| compound | symmetry | system | method | remark | result | measured |
|---|---|---|---|---|---|---|
| Cu$_{2}$TiF$_{6}$ | P$\bar{3}$1m, #162 | - | HSE06 | - | calculated band gap 2.57 eV | - |
| eskolaite (chromia) | - | - | TASK | not the ground state | largest spin moment on one atom 3.138 μB | ordered moment = 2.48 μB (for Cr, spherical neutron polarimetry) |
| Ba$_{3}$Mg$_{2}$Cu$_{2}$Bi$_{4}$ | P$\bar{3}$m1, #164 | - | HSE06 | - | energy of formation -0.75 eV per atom | - |
| Ta$_{2}$Nb$_{2}$AsN$_{3}$ | Pmm2, #25 | (001)-plane biaxial strain: -0.8% | HSE06 | - | calculated band gap 0.35 eV | - |
| RuPt$_{2}$Zn | P4/mmm, #123 | - | PBEsol | - | lowest optical phonon at the zone centre (negative if imaginary) 98.76 cm⁻¹; resistivity from phonons at 300 K (in the basal plane) 16.79 μΩ cm; resistivity from phonons at 300 K (along c) 15.39 μΩ cm; electron-phonon coupling constant λ 0.436; electrons' mean free path at 300 K 4.928 nm | - |
| Ti$_{3}$LiAl$_{2}$ | Cmmm, #65 | - | r2SCAN+SOC | - | energy of formation -0.16 eV per atom | - |
| PtS | P42/mmc | +1.5% shear strain between [001] and [100] | r2SCAN | - | energy relative to the unstrained cell 0.378 meV/atom; shear stress 0.431 GPa | - |
| RbMgAgTe$_{2}$ | I$\bar{4}$m2, #119 | uniaxially strained by -1% along [001] | r2SCAN | - | energy relative to the unstrained cell 0.312 meV/atom; uniaxial stress, positive in tension -0.314 GPa | - |